DFT results

| crystal | symmetry | case | functional | result | measured |
|---|---|---|---|---|---|
| Au3AgO2 | R-3m | +0.75% equibiaxial strain in (0001) | TPSS | computed minimum direct band gap 1.110 eV | - |
| PdPtSe2S2 | - | two-dimensional structure | DFT-PBE | electron effective mass 0.66 m_0 | - |
| Tl3BrI2 | P4/mmm | - | DFT (LDA) | volume 32.5 Å³ per atom | - |
| PbSnGe2 | R3m | - | DFT-r2SCAN | density of states within about 0.2 eV of the Fermi energy 0.079 states/eV per atom | - |
| In2AlN3 | Imm2 | - | PET-OMat-S (machine-learned potential) | heat of formation -0.42 eV atom⁻¹ | - |
| CoAgCu2 | P2/m | - | PET-OMat-S (machine-learned potential) | incompressibility 131 GPa | - |
| Cs2BrI | P4/mmm | under biaxial strain of -1.5% in the (001) plane, other dimensions fixed | DFT-PBE | softest optical mode frequency at q = 0 (negative if unstable) 33.20 cm⁻¹; orientationally averaged electronic relative permittivity εr,∞ 3.150 | - |
| rutile-type ruthenium dioxide | - | at 3 gigapascals | DFT-PBEsol | volume 10.2 Å³ per atom | RuO2 (P42/mnm) at ambient pressure: volume = 10.46 Å³/atom (diffraction) |
| boron nitride | P-6m2 | - | rev-vdW-DF2 | electron effective mass 0.84 m_0 | - |
| SnTi2S6 | P-3m1 | - | PBE+D3(BJ) | arithmetic mean of the Voigt and Reuss shear moduli 28.18 GPa; VRH-averaged elastic modulus E 68.80 GPa; elastic stiffness constant C11 142.9 GPa; elastic stiffness constant C12 31.53 GPa; elastic stiffness constant C13 11.67 GPa; elastic stiffness constant C33 42.27 GPa | - |
| thallium(I) selenide | - | two-dimensional structure | MACE-MPA-0 (machine-learned potential) | in-plane ⟨Y2D⟩ 11.49 N/m | - |
| Al4Se3S | P3m1 | -1.5% equibiaxial strain in (0001) | PET-OMAD-S+D3(BJ) (machine-learned potential) | E(ε) − E(0) 3.804 meV per atom; avg. in-plane stress (+ = tension) -1.888 GPa | - |
| scandium aluminate | R32 | uniaxial strain ε = +1% along [0001] | PET-OMAD-S+D3(BJ) (machine-learned potential) | volume 9.9 Å³ per atom | unstrained ScAlO3 (Pnma): volume = 9.30 Å³/atom (293 K, diffraction) |
| AuNaC2N2 | R-3 | at 7.5 gigapascals | r2SCAN+rVV10 | electron effective mass 0.06 m_0 | - |
| AlGa2As3 | Imm2 | uniaxial strain ε = +1.6% along [010] | PBE+D3 | harmonic mean of the directional hole effective masses 0.110 m_0; E(ε) − E(0) 1.947 meV per atom; uniaxial stress (+ tensile, − compressive) 1.659 GPa | - |
| Ta2LiO5 | Cmcm | - | DFT (LDA) | volume 13.4 Å³ per atom | - |